1. Nb2Ru3Y (space group #123): MS-B86bl (remark: doubtful: it includes the strain energy of another functional's geometry) formation energy -0.31 eV/atom
2. C4H5F2NO2 (space group P21/c), at 3 GPa: TASK theoretical band gap 6.91 eV
3. C9H5N (space group #2): vdW-DF-cx theoretical band gap 2.90 eV
4. CsF4Sb (space group #5): DSH theoretical smallest direct gap 8.024 eV
5. CSe2 (space group #205): MS2 hole mass (harmonic mean over directions) 1.197 m_e
6. AgNbO4Zn (space group #82), (001)-plane biaxial strain: +0.75%: LDA theoretical smallest direct gap 2.564 eV
7. AuBa2CdZn4 (space group #6): r²SCAN volume 24.1 Å³/atom
8. CrRh (space group #166): r²SCAN (remark: not the ground state; doubtful) density 10.17 g/cm³, mean distance to the nearest neighbour 2.613 Å, lattice constant a 2.618 Å, lattice constant c 12.79 Å, shortest distance from Rh to another atom 2.613 Å
9. UPd2Al3 (space group P6/mmm): PET-OMat-S (machine-learned potential) (remark: not the ground state) volume 17.7 Å³/atom
10. Ag3H7Hf (space group #42): GGA-PBEsol electron effective mass 0.42 m_e
11. BiFO (space group #166): r²SCAN shear modulus (Hill average) 36.09 GPa, Young's modulus (Hill average) 94.03 GPa, elastic constant C11 150.0 GPa, elastic constant C12 63.58 GPa, elastic constant C13 50.96 GPa
12. Al2Co3 (space group #123), (001)-plane biaxial strain: +1.5%: PBEsol+SOC theoretical band gap 0.00 eV
13. C18H12N4 (space group #2): PBEsol+D3 (remark: doubtful) hole mass (harmonic mean over directions) 0.809 m_e
14. Hf2NbGa (space group Cmcm): r2SCAN+SOC density of states within about 0.2 eV of the Fermi level 0.791 states/eV per atom
15. AgIn3Sb3 (space group #107), external pressure of 6 GPa: BEEF-vdW density of states within about 0.2 eV of the Fermi level 0.505 states/eV per atom
16. O8SrTiV2 (space group #164): DD-r2SCANH theoretical band gap 4.52 eV
17. ErKO2 (space group #166): vdW-DF2 magnetic moment 0.75 μB/atom
18. Pt5S (space group #12): r²SCAN density of states within about 0.2 eV of the Fermi level 0.791 states/eV per atom, shear modulus (Hill average) 53.93 GPa, Young's modulus (Hill average) 149.2 GPa, Poisson's ratio (Hill average) 0.383, longitudinal speed of sound in a polycrystal 4.005 km/s, transverse speed of sound in a polycrystal 1.742 km/s
19. AlAuSi2V4 (space group #187): r²SCAN elastic constant C33 219.5 GPa, elastic constant C44 86.44 GPa, Poisson's ratio (Hill average) 0.383
20. NaCuIn2Se2Te2 (space group C2): r²SCAN theoretical smallest direct gap 0.663 eV
21. NiSeO3 (space group Pnma): PBEsol+DMFT (remark: not the ground state) theoretical band gap 4.74 eV
22. C2Ge3Si3 (space group #25), -1.2% [001] uniaxial strain: r²SCAN lattice constant a 3.533 Å, lattice constant b 3.575 Å, lattice constant c 9.982 Å, density 4.296 g/cm³, mean distance to the nearest neighbour 2.133 Å, shortest distance from Si to its first shell of neighbours 2.019 Å
23. C6Cl2N4S2 (space group #14), external pressure of 6 GPa: rVV10 electron effective mass 1.21 m_e
24. SnV (space group #191): vdW-DF density of states within about 0.2 eV of the Fermi level 0.834 states/eV per atom
25. BaEr2NiO5 (space group #71): r²SCAN volume 13.5 Å³/atom [observed: volume 13.45 Å³/atom (diffraction)]
26. PbSnCd2Se4 (space group R3m): PET-OMat-S (machine-learned potential) (remark: without LO-TO splitting) highest zone-center phonon 156 cm-1
27. CdSnO2 (space group I-42d): r²SCAN formation energy -1.01 eV/atom
28. Sc5GaN6 (space group C2/m), +2% biaxial strain in the (001) plane: HSE theoretical band gap 1.40 eV
29. As2GaIn3Sb2 (space group #25), (001)-plane biaxial strain: -1.5%: r²SCAN volume 29.8 Å³/atom
30. PtSe2 (space group #194): LDA density of states within about 0.2 eV of the Fermi level 0.564 states/eV per atom
31. BFe2Ni (space group #82), +1% [001] uniaxial strain: HSE theoretical band gap 0.00 eV
32. CO2 (space group #136), external pressure of 1.5 GPa: revTPSS electron effective mass 0.74 m_e